tetragonal SrMnSO2 [P4/mmm] was studied in DFT-PBE (remark: not the ground state), where its cell volume per atom equals 14.7 Å³/atom. Within PBE+D3(BJ), WMo2ReSe8 [P-6m2] (+1% biaxial strain in the (0001) plane) is found to have a cell volume per atom of 19.8 Å³/atom. orthorhombic TiTaO4 [Pmn2_1] ((100) in-plane biaxial strain of +1%) was studied in PET-OMat-S (machine-learned potential), where its cell volume per atom equals 11.6 Å³/atom. Within PET-MAD-S 1.6 (machine-learned potential), rock-salt NaBr [Fm-3m] (-0.75% biaxial strain in the (111) plane) is found to have a cell volume per atom of 26.1 Å³/atom. As measured, unstrained NaBr (Fm-3m) has a volume of 26.64 Å³/atom (diffraction). Within DFT-PBE, rhombohedral AgLiTaNbO6 [R3] is found to have a cell volume per atom of 12.0 Å³/atom. monoclinic In5AlP6 [Pm] ((001) in-plane biaxial strain of -0.5%) was studied in DFT-PBE, where its cell volume per atom equals 25.2 Å³/atom. Be2Si [Fm-3m] (-0.5% biaxial strain in the (001) plane) was studied in RPBE+D3, where its cell volume per atom equals 12.0 Å³/atom. Within DFT-PBE, HfZr2VN4 [P4mm] is found to have a cell volume per atom of 11.4 Å³/atom.